DFT results

ordered Mg₀.₂₅Zn₀.₇₅S [P4̄m2]
functional: evGW0@r2SCAN
computed energy band gap: 4.06 eV
experimental value: Mg0.25Zn0.75S (alloy, P63mc): band gap 3.95 eV (film, 300 K, optical transmission)